DFT results

- LaMnNSi (space group P4/nmm, No. 129), under uniaxial strain of -1.2% in the [001] direction: GGA-PBEsol V/N 15.1 Å³/atom
- Nb2AlN (space group P63/mmc): MACE-MPA-0 (machine-learned potential) (remark: doubtful: it relaxed to a cell whose proportions differ from the given one's by over 8%) V/N 14.1 Å³/atom
- ScGa2N3 (space group Amm2): r²SCAN V/N 11.9 Å³/atom
- TaW$_4$Cr$_4$ intermetallic (space group I4/mmm, No. 139), ε$_{biax}$ = -1% in the (001) plane: MACE-MPA-0 (machine-learned potential) V/N 14.3 Å³/atom
- Al$_8$AsN$_4$P$_2$Sb (space group Cm, No. 8): HSE V/N 15.2 Å³/atom
- AsBSn$_2$ (space group Cmcm, No. 63): r²SCAN V/N 20.6 Å³/atom
- C$_6$H$_9$FO$_4$ (space group P2$_1$2$_1$2$_1$, No. 19), at a pressure of 6 GPa: HSE06+D3(BJ) V/N 7.1 Å³/atom; vs measured: C6H9FO4 (P212121) at ambient pressure: volume 8.98 Å³/atom (150 K, diffraction)
- Zn3N2 (space group P63/mmc): GGA-PBEsol V/N 11.6 Å³/atom
- Ca$_2$Ga$_3$LaPdPt$_2$ (space group Amm2, No. 38): r²SCAN+SOC V/N 20.4 Å³/atom
- InScN$_2$ (indium scandium nitride) (space group P3m1, No. 156): SevenNet-l3i5 (machine-learned potential) V/N 14.4 Å³/atom
- C$_{30}$H$_{18}$ (space group P2$_1$/c, No. 14), at a pressure of 4 GPa: HSE06+D3 V/N 7.9 Å³/atom; vs measured: C30H18 (P21/c) at ambient pressure: volume 9.30 Å³/atom (100 K, diffraction)
- NaCa2Ga4 (space group Immm), -0.75% biaxial strain in the (100) plane: MACE-MPA-0 (machine-learned potential) (remark: doubtful: it relaxed to a cell whose proportions differ from the given one's by over 8%) V/N 23.5 Å³/atom